| Crystal | Space group | Case | Functional | Remark | Volume [Å³ per atom] | expt. |
|---|---|---|---|---|---|---|
| orthorhombic ordered In0.5Ga0.5P0.25As0.75 | Pmm2 | - | r²SCAN+SOC | - | 24.8 | - |
| rhombohedral BaLi2Pd | R-3m | - | DFT-r2SCAN | - | 25.4 | - |
| Mo5S6Se4 | Cm | - | rVV10 | - | 19.7 | - |
| hexagonal KLiPRb | P6_3mc | - | PET-OMat-S (machine-learned potential) | - | 33.4 | - |
| ZrPt2Cu | I4/mmm | - | HISS | - | 15.5 | - |
| Li2InGaTe4 | I-4 | at 8 GPa | PET-MAD-S 1.6 (machine-learned potential) | - | 26.0 | - |
| KRb2Cu3As2 | R-3m | - | N12 | - | 26.1 | - |
| trigonal NaO9Rb2Ta3 | P-3m1 | - | HISS+SOC | - | 12.6 | - |
| Zr3NiO | Cmcm | - | PET-OMAD-S (machine-learned potential) | - | 15.6 | - |
| monoclinic La4NiPt3Si4 | C2 | at a pressure of 1 GPa | DFT-PBEsol | - | 20.9 | - |
| orthorhombic ordered Cd0.25Zn0.75Se0.25Te0.75 | Amm2 | - | r²SCAN+SOC | - | 28.6 | - |
| tetragonal Al6BGaN8 | P-4m2 | - | DFT-r2SCAN | - | 9.9 | - |
| orthorhombic Ni5Si | Cmmm | - | DFT-HSE06 | doubtful | 10.8 | - |
| NbPd2 | Immm | at 6 GPa | DFT (LDA) | - | 14.6 | - |
| AuF2 | Cmce | +1% uniaxial strain along [001] | vdW-DF2 | - | 16.0 | - |
| zinc-blende Si0.5Ge0.5 | - | +0.75% [110] uniaxial strain | DFT-PBEsol | - | 21.3 | - |
| trigonal Se (elemental selenium) | P3_221 | - | PET-OMat-S+D3(BJ) (machine-learned potential) | doubtful: it relaxed to a cell whose proportions differ from the given one's by over 8% | 27.5 | Se (P21/c): volume 28.47 Å³/atom (173 K, diffraction) |
| MoN2 | P-6m2 | +0.75% biaxial strain in the (0001) plane | DFT-PBEsol | - | 9.4 | - |
| Ba2SrNSb | P4/mmm | - | optPBE-vdW | - | 32.0 | - |
| rhombohedral Cl6CuNa2Rh | R3 | - | DFT-HSE06 | - | 23.8 | - |
| trigonal Cl6GeRbSc | P312 | (10-10) biaxial strain, ε = -2.25% | MACE-MPA-0 (machine-learned potential) | - | 32.2 | - |
| trigonal Pt3S2Se2Te2 | P3m1 | - | HSE06+D3(BJ) | doubtful: it relaxed to a cell whose proportions differ from the given one's by over 8% | 19.4 | - |
| orthorhombic B2NiTi2 | Cmmm | - | DFT-r2SCAN | - | 10.5 | - |
| K2Cd2OSe2 | C2/m | - | MACE-MPA-0 (machine-learned potential) | - | 26.7 | - |
| cubic Mo6PtRh | Pm-3 | - | DFT (LDA) | - | 14.8 | - |
| delta-AuSn | P6_3/mmc | (0001) biaxial strain, ε = +1.2% | DFT-HSE06 | - | 23.4 | unstrained AuSn (P63/mmc): volume 22.35 Å³/atom (diffraction) |
| hexagonal Co2Cu3Ti3 | P-62m | - | DFT-HSE06 | - | 13.3 | - |
| rhombohedral Ba2BiNbO6 | R-3 | - | r²SCAN+D3(BJ)-ATM | - | 15.7 | - |
| rhombohedral As3Ga7P3Sb | R3m | - | SevenNet-l3i5 (machine-learned potential) | - | 23.2 | - |
| tetragonal Al2GaN4Y | P-42m | - | DFT-r2SCAN | - | 12.5 | - |
| Si7C | I-42m | at 10 GPa | DFT-r2SCAN | - | 15.9 | - |
| layered perovskite F4MgRb2 | - | - | DFT-HSE06 | - | 16.5 | - |